Formula & Symmetry & Case & measured & Theory & Remark & Result \\
\hline
trigonal CdZnSSe & P3m1, trigonal & +1.12% shear deformation between [0001] and [11$\bar{2}$0] & Cd0.5Zn0.5S0.5Se0.5 (wurtzite, P63mc): band gap = 2.43 eV (film, 300 K, optical transmission) & HSE06@PBE & - & theoretical band gap 1.4 eV \\
rhombohedral ordered Zr$_{0.4}$Ti$_{0.6}$N & R$\bar{3}$m, rhombohedral & +2% uniaxial deformation along [1$\bar{1}$00], cell otherwise fixed & - & PBE & - & electronic DOS in a window of about ±0.2 eV centered on the Fermi energy 0.427 states/eV per atom; strain-induced change in total energy 5.491 meV atom⁻¹; uniaxial stress (tension positive) 8.409 GPa \\
double perovskite Sr$_{2}$CuWO$_{6}$ & - & - & - & PBE & doubtful & electronic DOS in a window of about ±0.2 eV centered on the Fermi energy 0.111 states/eV per atom; degree of spin polarisation around E$_{F}$ -42.65 % \\
monoclinic In$_{3}$Ga$_{2}$As$_{2}$Sb$_{3}$ & Cm, monoclinic & uniaxial strain ∥ [100]: +0.75% & - & PBEsol & - & theoretical band gap 0.0 eV \\
Sr2PbSnO6 & Fm-3m & - & - & MACE-MPA-0 (machine-learned potential) & - & frequency of the lowest Γ-point optical mode (negative values denote imaginary frequencies) -193.3 1/cm \\
orthorhombic ordered Cd$_{0.25}$Zn$_{0.75}$Se & Pmm2, orthorhombic & +3.6% (100) biaxial strain & - & PBE & - & cell parameter a 4.024 Å; unit cell dimension b 8.584 Å; cell parameter along the c axis 6.072 Å; density ρ 4.943 g/cm³; mean NN distance 2.542 Å; minimum distance from Zn to its nearest neighbors 2.511 Å \\
tetragonal VMoZn$_{6}$ & P4/mmm, tetragonal & +1.6% (100) biaxial strain & - & PBE & - & electronic DOS in a window of about ±0.2 eV centered on the Fermi energy 0.319 states/eV per atom \\
rhombohedral Ge$_{4}$S$_{4}$SeTe$_{3}$ & R3m, rhombohedral & - & - & PBEsol & - & atomic volume 23 Å³ per atom \\